First-principles data

Compound; Space group; System; Functional; Volume per atom [Å³ per atom]; experimental value
In₂SbTe; P4/mmm; -; HSE06; 28.8; -
Ti3Ru; Immm; -; rVV10; 15.9; -
HfTaSi₂; P4/mmm; -; PET-OMat-S (machine-learned potential); 16.4; -
InTe; R3m; -; LDA; 34.2; InTe (Fm-3m): volume 29.22 Å³/atom (diffraction)
GaAl₂P₂As; I4̄m2; (001)-plane biaxial strain: +4.5%; PBEsol+D3(BJ); 21.6; -
MgCd4SSe4; Imm2; -; r2SCAN; 27.6; -
MgScIrSn; F4̄3m; -; WC; 17.5; -
HgZnSeS; Cc; +2.4% uniaxial strain along [010]; r2SCAN; 24.3; -
PtCoCuAl₂; Cm; -; r2SCAN+rVV10; 14.1; -
Na₂CuAsS₄; I4̄2m; -; HISS; 22.9; -
double perovskite Ca₃WO₆; -; -; HSE06; 12.9; volume 12.91 Å³/atom (diffraction)
Sr2BaBN3; P4/mmm; -; MACE-MPA-0 (machine-learned potential); 19.2; -